First-principles data

We ran DFT-r2SCAN on Zn5Ni5La2 in Pmmm and found that its N(E_F) is 0.62 per eV per atom.

When La2BaS4 in I-42d is calculated with r2SCAN+rVV10 shifted to the HSE06 gap, the E_onset (direct absorption, α = 1/μm) is 3.27 eV, the calculated blueshift of the absorption onset from the bandgap is 0.26 eV, the E_onset (direct absorption, α = 10/μm) is 3.56 eV, the α at 589 nm (direct transitions only) is 0.00 per μm and the ideal solar conversion efficiency of a 0.5 micron thick PV cell without phonon-assisted absorption is 2.5 %.

In experiments on Zn2SrN2 (P-3m1), the band gap is 1.6 eV (powder). When Zn2SrN2 in C2/m is calculated with DFT-HSE06, the calculated band gap is 1.64 eV.

When Cs2Cu2CrTe4 in C2/m is calculated with DFT-HSE06, the calculated band gap is 0.00 eV.

We ran r2SCAN+rVV10 on UCa2K2S6 in C2/m and found that its effective mass of holes in the b direction is 2.0 m_0, its effective mass of holes at 10° to the bc-plane normal is 2.3 m_0 and its effective hole mass along a direction tilted 10° from the c axis is 5.6 m_0.

When PdIr2Sc4 in R-3m is calculated with DFT-r2SCAN, the calculated band gap is 0.00 eV.

Measurements on AgKP2O6 (P21/c) find a volume of 14.85 Å³/atom (diffraction). When AgKP2O6 in P21/c is calculated with DFT-r2SCAN, the V/N is 14.8 Å^3/atom.

When Ag7S2F2 in C2/m is calculated with DFT-r2SCAN, the unscreened plasma frequency is 2.26 eV, the rms band velocity at the Fermi level is 6.29 ×10⁵ m/s, the resistivity–mean free path product (ρλ) is 61.4 ×10⁻¹⁶ Ω m², the minimum unscreened plasma frequency is 1.06 eV, the ħω_p (max) is 3.59 eV and the figure of merit ρλ along the optimal transport axis is 24.7 ×10⁻¹⁶ Ω m².

We ran DFT-r2SCAN on CrCuGeS4 in Imma and found that its c-axis electron effective mass is 0.57 m_0, its b-axis electron effective mass is 0.74 m_0 and its electron effective mass along the a axis is 0.96 m_0.

When CaSnP2O8 in C2/m is calculated with DFT-r2SCAN, the stiffness coefficient c44 is 67.8 GPa, the stiffness coefficient c55 is 52.0 GPa, the stiffness coefficient c66 is 45.5 GPa, the stiffness coefficient c15 is -25.9 GPa, the stiffness coefficient c25 is -19.8 GPa and the stiffness coefficient c35 is -14.6 GPa.

We ran r2SCAN+U shifted to the HSE06 gap on HfCrBiO6 in P42nm and found that its n_o(589 nm) is 2.29 and its refractive index along the c axis at 589 nm is 2.51.

When In2RhLi in Fm-3m is calculated with DFT-r2SCAN, the real relative permittivity (n² − k²) at 633 nm is -0.48 and the imaginary dielectric function ε_2(633 nm) is 8.9.